Calculations on a beryllium atom occupying a silicon lattice site (4-fold site) in benitoite-type BaSi4O9 (1 out of 8) with HSE06 yield a theoretical largest spacing between adjacent energy levels near the Fermi level of 3.553 eV, a theoretical energy gap between occupied and unoccupied states of 1.732 eV, a cell spin magnetic moment of 2 Bohr magnetons and a maximum site-projected spin moment of 0.720 Bohr magnetons.

Calculations on a neutral oxygen interstitial defect in SnZnCdSe4 in I-4, No. 82 (supercell size: 35 atoms) with PBEsol+D3(BJ) yield a theoretical largest spacing between adjacent energy levels near the Fermi level of 0.906 eV and a theoretical energy gap between occupied and unoccupied states of 0.906 eV.

With PBEsol, we obtain for indium(II) sulfide in Pnnm, No. 58 a theoretical largest spacing between adjacent energy levels near the Fermi level of 1.057 eV and a theoretical energy gap between occupied and unoccupied states of 1.057 eV. As measured, it has a band gap of 2.07 eV (β, orthorhombic, indirect).

With HSE06, we obtain for a phosphorus atom occupying an oxygen lattice site in AlBaBO3F2 in P-62c, No. 190 (1 out of 18) a theoretical largest spacing between adjacent energy levels near the Fermi level of 3.112 eV, a theoretical energy gap between occupied and unoccupied states of 2.315 eV, a cell spin magnetic moment of 1 Bohr magnetons and a maximum site-projected spin moment of 0.282 Bohr magnetons. Experimentally, undoped AlBaBO3F2 (P-62c) has an optical gap of 7.52 eV (UV absorption edge).

With r2SCAN+rVV10, we obtain for a selenium atom occupying a tellurium lattice site in CdFr2Te2 in Ibam, No. 72 (1 out of 12) a theoretical largest spacing between adjacent energy levels near the Fermi level of 1.989 eV and a theoretical energy gap between occupied and unoccupied states of 1.989 eV.

With PBEsol, we obtain for S substituting for As (site 2 of 5) in Ga4Al2As5Sb in P1 (1 in 10) a theoretical largest spacing between adjacent energy levels near the Fermi level of 0.277 eV and a theoretical energy gap between occupied and unoccupied states of 0.000 eV.

With r2SCAN-L, we obtain for stibnite antimony(III) sulfide a theoretical largest spacing between adjacent energy levels near the Fermi level of 1.444 eV and a theoretical energy gap between occupied and unoccupied states of 1.444 eV. When it is measured, the band gap is 1.62 eV.

Calculations on a neutral oxygen monovacancy (1-fold site) in β-ferrous sulphate (supercell size: 48 atoms) with HSE06 yield a theoretical largest spacing between adjacent energy levels near the Fermi level of 3.637 eV, a theoretical energy gap between occupied and unoccupied states of 3.637 eV, a cell spin magnetic moment of 32 Bohr magnetons and a maximum site-projected spin moment of 3.574 Bohr magnetons.

Calculations on Cd6STe5 in C222, No. 21 with HSE06 yield a theoretical largest spacing between adjacent energy levels near the Fermi level of 1.476 eV and a theoretical energy gap between occupied and unoccupied states of 1.476 eV.

With HISS, we obtain for a carbon atom occupying a nitrogen lattice site (site 5 of 8) in ZnN6 in P1, No. 1 (1 out of 24) (remark: doubtful) a theoretical largest spacing between adjacent energy levels near the Fermi level of 3.058 eV.

Calculations on a europium atom occupying a lanthanum lattice site in rhombohedral perovskite lanthanum gallium oxide (1 out of 8) with r²SCAN (remark: doubtful: the run may have ended in a false, metastable or unconverged electronic or spin state) yield a theoretical largest spacing between adjacent energy levels near the Fermi level of 3.660 eV and a theoretical energy gap between occupied and unoccupied states of 0.142 eV. As measured, undoped LaGaO3 (Pnma) has a band gap of 4.4 eV.

Calculations on stannite Cu2CdSnS4 in I-42m with PBE0 (remark: doubtful) yield a theoretical largest spacing between adjacent energy levels near the Fermi level of 1.697 eV. In the lab, Cu2CdSnS4 (I-42m) shows a band gap of 1.38 eV.

Calculations on a magnesium atom occupying a zinc lattice site (site 2 of 2) in Sn2Zn3O7 in Cmc2_1, No. 36 (1 out of 12) with r²SCAN yield a theoretical largest spacing between adjacent energy levels near the Fermi level of 1.889 eV and a theoretical energy gap between occupied and unoccupied states of 1.889 eV.

Calculations on TiSi2C3 in P3m1 with r2SCAN0 yield a theoretical largest spacing between adjacent energy levels near the Fermi level of 2.759 eV and a theoretical energy gap between occupied and unoccupied states of 2.759 eV.

With v2-sregTM, we obtain for a chlorine atom occupying an oxygen lattice site in strontium lutetium oxide in I4_1/amd, No. 141 (1 out of 16) a theoretical largest spacing between adjacent energy levels near the Fermi level of 3.203 eV and a theoretical energy gap between occupied and unoccupied states of 0.000 eV.

With evGW0@r2SCAN, we obtain for a bismuth atom occupying a selenium lattice site (site 1 of 2) in ZnBeSe2 in Pna2_1, No. 33 (1 out of 16) a theoretical largest spacing between adjacent energy levels near the Fermi level of 1.940 eV and a theoretical energy gap between occupied and unoccupied states of 0.992 eV.

Calculations on Föppl-structure dilithium peroxide with r2SCAN+D4 yield a theoretical largest spacing between adjacent energy levels near the Fermi level of 2.842 eV and a theoretical energy gap between occupied and unoccupied states of 2.842 eV. In the lab, it shows an optical gap of 3.0 eV (powder, 295 K, UV/Vis diffuse reflectance).

With HSE06@PBE, we obtain for a neutral tellurium monovacancy (site 4 of 5) in Zn3Cd3SeTe5 in P3m1, No. 156 (supercell size: 36 atoms) a theoretical largest spacing between adjacent energy levels near the Fermi level of 1.015 eV and a theoretical energy gap between occupied and unoccupied states of 1.015 eV.

Calculations on an iodine atom occupying a tellurium lattice site in Ga2CuAgSe2Te2 in C2, No. 5 (1 out of 10) with HSE06 yield a theoretical largest spacing between adjacent energy levels near the Fermi level of 1.019 eV and a theoretical energy gap between occupied and unoccupied states of 0.000 eV.

With LDA, we obtain for CuMn2As2O8 in P-1, No. 2 (remark: doubtful: the moment doesn't fit the electron count, so bands are partly filled on this k-mesh) a theoretical largest spacing between adjacent energy levels near the Fermi level of 0.862 eV and a theoretical energy gap between occupied and unoccupied states of 0.000 eV.

With v2-sregTM, we obtain for Al substituting for Bi in rhombohedral Bi2Se3 in R-3m (1 in 14) a theoretical largest spacing between adjacent energy levels near the Fermi level of 0.839 eV and a theoretical energy gap between occupied and unoccupied states of 0.839 eV. In the lab, undoped Bi2Se3 (quintuple-layer structure, R-3m) shows a band gap of 0.3 eV (ARPES).

With optB88-vdW, we obtain for Ir substituting for Co (site 1 of 2) in YCo3O6 in C2/m (1 in 9) a theoretical largest spacing between adjacent energy levels near the Fermi level of 0.900 eV and a theoretical energy gap between occupied and unoccupied states of 0.900 eV.

With r2SCAN+D3(BJ), we obtain for Ag3CsF6 in P1, No. 1 a theoretical largest spacing between adjacent energy levels near the Fermi level of 1.878 eV and a theoretical energy gap between occupied and unoccupied states of 0.000 eV.

With optPBE-vdW, we obtain for PbCs2F6 in P-3m1, No. 164 (remark: doubtful) a theoretical largest spacing between adjacent energy levels near the Fermi level of 4.218 eV.

Calculations on an iron atom occupying a nickel lattice site in nickel(II) orthosilicate in Fd-3m, No. 227 (1 out of 8) with r²SCAN (remark: doubtful) yield a theoretical largest spacing between adjacent energy levels near the Fermi level of 1.286 eV.

Calculations on InGa3P3Sb in Pm with HSE06 yield a theoretical largest spacing between adjacent energy levels near the Fermi level of 0.561 eV and a theoretical energy gap between occupied and unoccupied states of 0.561 eV.

Calculations on a neutral copper interstitial defect in Mo2FeCsO8 in P-3, No. 147 (supercell size: 36 atoms) with HSE06 (remark: not the ground state) yield a theoretical largest spacing between adjacent energy levels near the Fermi level of 2.051 eV, a theoretical energy gap between occupied and unoccupied states of 0.517 eV, a cell spin magnetic moment of 14 Bohr magnetons and a maximum site-projected spin moment of 4.174 Bohr magnetons.

With HSE06, we obtain for a neutral tellurium monovacancy (next to 1 Mg and 3 Zn) in ordered Mg0.25Zn0.75S0.5Te0.5 in Pm, No. 6 (supercell size: 32 atoms) a theoretical largest spacing between adjacent energy levels near the Fermi level of 2.207 eV and a theoretical energy gap between occupied and unoccupied states of 2.207 eV.

Calculations on an atomically thin sheet of ordered Sn0.8Ge0.2SSe with HSE06 yield a theoretical largest spacing between adjacent energy levels near the Fermi level of 1.424 eV and a theoretical energy gap between occupied and unoccupied states of 1.424 eV.

With DSH, we obtain for barium aluminum tantalate in Fm-3m, No. 225 a theoretical largest spacing between adjacent energy levels near the Fermi level of 6.405 eV and a theoretical energy gap between occupied and unoccupied states of 6.405 eV.

With optB86b-vdW, we obtain for a lead atom occupying a titanium lattice site in tetragonal strontium titanium oxide in I4/mcm, No. 140 (1 out of 8) a theoretical largest spacing between adjacent energy levels near the Fermi level of 1.968 eV and a theoretical energy gap between occupied and unoccupied states of 1.968 eV. Experimentally, undoped SrTiO3 (perovskite, I4/mcm) has a band gap of 3.22 eV (single crystal, 8 K, photoluminescence).

Calculations on dimagnesium tricarbide in Pnnm, No. 58 with HSE06 yield a theoretical largest spacing between adjacent energy levels near the Fermi level of 2.447 eV and a theoretical energy gap between occupied and unoccupied states of 2.447 eV.